TPSS gives an isolated sheet of WMoS4 a theoretical energy band gap of 1.84 eV. PBEsol predicts that MnCdTe2 (R3m, No. 160) (antiferromagnetic order between adjacent (10-11) planes) has a theoretical energy band gap of 1.18 eV. Measurements on MnCdTe2 (alloy, F-43m) find a band gap of 2.2 eV (293 K, optical absorption edge). PBE+D3(BJ) gives CdCl2 (R-3m, No. 166) a theoretical energy band gap of 3.46 eV. Experimentally, it has a band gap of 6.4 eV (single crystal, near-normal-incidence reflectance). PBE0@PBE gives rutile HfO2 (P42/mnm) a theoretical energy band gap of 6.50 eV. Experiment gives HfO2 (monoclinic, P21/c) a band gap of 6.0 eV (approximate). HSE06 predicts that La2YCu3O6 (C2/m, No. 12) has a theoretical energy band gap of 3.85 eV. vdW-DF-cx predicts that CdZnSnO4 (Pmma, No. 51) (-0.8% isotropic strain within the (001) plane) has a theoretical energy band gap of 0.31 eV. PBE gives HfZr2TiSi4 (Pm, No. 6) (uniaxial strain ε = +2% along [001]) a theoretical energy band gap of 0.00 eV. HSE06@PBE predicts that SnSi3C4 (P-43m) (+1.6% uniaxial strain along [111]) has a theoretical energy band gap of 2.40 eV. PW91 predicts that LiBr (P63/mmc) (-3% biaxial strain in the (10-10) plane) has a theoretical energy band gap of 5.03 eV. In experiments on unstrained LiBr (rock salt, Fm-3m), the band gap is 7.6 eV (mostly low-temperature values). PBE0@PBE predicts that LiAsO2 (R-3m, No. 166) (using the LiSbO2 cell parameters) has a theoretical energy band gap of 2.20 eV. HSE06 predicts that MoAsF (R3m, No. 160) (uniaxial strain ε = +1.5% along [1-100]) has a theoretical energy band gap of 1.82 eV. r2SCAN gives Sc3AlN4 (I4/mmm) (+0.5% biaxial strain in the (001) plane) a theoretical energy band gap of 0.78 eV.